DFT results

Task: estimate the OFR2 result for Ta3Ni4 (I4/mmm) (+1.6% biaxial strain in the (110) plane).
Answer: calculated band gap 0.00 eV

Q: What does r2SCAN meta-GGA give for Cu2Ag6In (Immm, No. 71)?
A: The calculated band gap is 0.00 eV.

Q: What does r2SCAN meta-GGA give for BaAsO3 (Fm-3m, No. 225)?
A: The calculated band gap is 0.69 eV.

Task: estimate the HSE06+D3(BJ) result for C8H22N2O20 (P-1) (at 4.5 GPa).
Answer: calculated band gap 4.72 eV
In the lab, C8H22N2O20 (P-1) at ambient pressure shows an optical gap of 4.01 eV.

Task: estimate the HSE06 hybrid DFT result for CmS2 (Fm-3m, No. 225).
Answer: calculated band gap 0.00 eV

Q: What does DFT-LDA give for CuAgAl2S3Te (Pm, No. 6)?
A: The calculated band gap is 0.23 eV.

Task: estimate the PBEsol+DMFT result for NaMnPO5 (P-1, No. 2).
Answer: calculated band gap 1.25 eV

Task: estimate the TM result for Pb6Si3C (I-4m2, No. 119).
Answer: calculated band gap 0.00 eV

Task: estimate the HSE06 hybrid DFT result for ordered Hg0.5Zn0.5S (P63mc, No. 186).
Answer: calculated band gap 1.20 eV

Q: What does DFT (PBEsol) give for Ru5NiSi6 (C2/m, No. 12) (uniaxial strain ∥ [010]: -2%)?
A: The calculated band gap is 0.00 eV.

Task: estimate the r²SCAN+D3(BJ) result for C2N4O4S3 (C2/c, No. 15).
Answer: calculated band gap 1.93 eV

Q: What does PBEsol+D3(BJ) give for Cd2Sn2SiO8 (C2/m, No. 12)?
A: The calculated band gap is 0.84 eV.

Task: estimate the r2SCAN meta-GGA result for Y4Zn2Al (R-3m, No. 166).
Answer: calculated band gap 0.00 eV

Q: What does DFT (PBEsol) give for La2CuIrAs2O2 (P-4m2, No. 115) ((001)-plane biaxial strain: -4.5%, cell clamped out of plane)?
A: The calculated band gap is 0.00 eV.

Task: estimate the HSE06 hybrid DFT result for Sc5Ga4 (C2/m, No. 12) (keeping the Sc5Pb4 lattice).
Answer: calculated band gap 0.00 eV

Task: estimate the PBEsol+DMFT result for Mg6MnAs2 (P-62c, No. 190) (remark: not the ground state).
Answer: calculated band gap 0.00 eV

Task: estimate the r2SCAN meta-GGA result for Mg4Cd3Se5Te2 (R3m).
Answer: calculated band gap 0.00 eV

Q: What does HSE06+D3 give for PSF3 (thiophosphoryl trifluoride) (Pmn21, No. 31) (at p = 4 GPa)?
A: The calculated band gap is 6.12 eV.

Task: estimate the HSE06 hybrid DFT result for K2TlInSb2 (Cm, No. 8) (keeping the K2AlInSb2 lattice).
Answer: calculated band gap 0.53 eV

Q: What does r2SCAN meta-GGA give for MgGa2HfO6 (R3, No. 146) (uniaxial strain ∥ [0001]: +3%)?
A: The calculated band gap is 4.10 eV.

Q: What does CAM-B3LYP give for CrAsS4 (C2/m, No. 12) (C2 starting geometry)?
A: The calculated band gap is 4.15 eV.

Task: estimate the r2SCAN meta-GGA result for W3Pt (Pm-3n, No. 223) (keeping the Cr3Pt lattice).
Answer: calculated band gap 0.00 eV

Q: What does MGGAC give for Mg2CdSn3O6 (Cm) (+6.75% shear strain between [100] and [010])?
A: The calculated band gap is 2.30 eV.

Q: What does WC give for ZrRuSi (P-62m, No. 189) (uniaxial strain ∥ [11-20]: +1.5%)?
A: The calculated band gap is 0.00 eV.
In experiments on unstrained ZrRuSi (Fe2P type, P-62m), the band gap is 0 eV (a metal, no gap).

Q: What does HSE06 hybrid DFT give for TiNbCo2Si4 (P-4m2, No. 115)?
A: The calculated band gap is 0.00 eV.

Q: What does HSE06+D3 give for MgSn2O3 (C2/m) (-3% biaxial strain in the (001) plane)?
A: The calculated band gap is 2.10 eV.

Task: estimate the B3PW91 result for LiNbO2 (lithium niobite) (P63/mmc, No. 194) (under uniaxial strain of +3% in the [1-100] direction, other dimensions fixed).
Answer: calculated band gap 2.58 eV

Task: estimate the HSE12 result for ZnBiP (P3m1, No. 156).
Answer: calculated band gap 0.00 eV

Task: estimate the HSE06+D3(BJ) result for Nb3VS8 (P-6m2, No. 187).
Answer: calculated band gap 0.00 eV

Q: What does SCAN+rVV10 give for VMn3Te8 (R-3m)?
A: The calculated band gap is 0.00 eV.

Q: What does evGW0@r²SCAN give for La3NbO7 (Cmcm, No. 63)?
A: The calculated band gap is 4.88 eV.
In the lab, La3NbO7 (phase not stated) shows a band gap of 3.9 eV (powder).

Q: What does DFT-LDA give for Sr2NaAuO4 (P4/mmm, No. 123)?
A: The calculated band gap is 1.36 eV.